Simulation summary

Crystal; Symmetry; System; Theory; Remark; Result; lab value
S; P3221; +3.6% shear strain between [1-100] and [11-20]; HSE06+D3; without LO-TO splitting; highest-frequency Γ mode without LO–TO splitting 524 1/cm; unstrained S (orthorhombic (rhombic), Fddd): highest zone-centre phonon = 473 cm⁻¹ (polycrystal, 300 K, Raman-active Ag internal mode, Raman scattering)
Zn2SeTe; P3m1; -; SG4; -; calculated energy gap 0.6 eV; ZnSe0.5Te0.5 (alloy, F-43m): band gap = 2.3 eV
Sr₂AgSn₃; Cm; -; HSE06; -; cell volume per atom 29 Å³ per atom; -
KSeO2H; P21/m; -; r2SCAN; without LO-TO splitting; highest-frequency Γ mode without LO–TO splitting 1946 1/cm; -
Mg2BrI3; Pm; -; r2SCAN+D3(BJ); -; lowest optical-branch frequency at the BZ center (negative for an imaginary mode) 66.71 1/cm; -
Ta₂SiC; P6₃/mmc; -; MACE-MPA-0 (machine-learned potential); -; "C44 164.3 GPa; νH 0.283; polycrystalline longitudinal sound velocity 5.726 km/s; shear sound speed (polycrystalline) 3.149 km/s; Debye temperature derived from elastic moduli 437.0 K"; -
CdZn₅Te₆; R3m; -; LDA; -; electron effective mass m* 0.07 m_0; -
ZnSc₂O; R3m; -; mBEEF; doubtful: it includes the strain energy of another functional's geometry; formation energy -1.6 eV atom⁻¹; -
CaPdRuSi₂; I-4m2; -; HSE06; -; lowest optical-branch frequency at the BZ center (negative for an imaginary mode) 165.4 1/cm; -
CaYSe₂; P4/mmm; -; RPA@r2SCAN; -; formation energy -2.1 eV atom⁻¹; -
plumbous oxide; Fm-3m; -; PBEsol+D3(BJ); -; cell volume per atom 17 Å³ per atom; PbO (P4/nmm): volume = 19.68 Å³/atom (77 K, diffraction)
GeSi₃; P2/m; -1% biaxial strain in the (010) plane; optB88-vdW; -; "E_strain 2.591 meV atom⁻¹; mean in-plane normal stress in the tension-positive convention -1.980 GPa"; -